Simulation summary

PBEsol gives a neutral V$_\text{Na}$ center (site 2 of 2) in Na$_2$ZnBr$_4$ in Pnma, orthorhombic (calculated in a cell of 28 atoms) an average outward breathing displacement of the defect's nearest neighbours of -0.072 Å and a displacement d$_{max}$ of the most displaced host atom of 0.201 Å.

TPSS predicts that Hf3SnO8 in C2/m has a computed band-gap energy of 2.74 eV.

r2SCAN gives tetragonal LaC$_2$ in I4/mmm, tetragonal an average volume per atom of 17.1 Å³/atom. When it is measured, the volume is 16.95 Å³/atom (diffraction).

PBE predicts that the L12 FeNi$_3$(111) surface in Pm$\bar{3}$m, cubic (thickness t = 8.1 Å) (remark: doubtful) has a near-E$_F$ spin polarization of -66.07 %.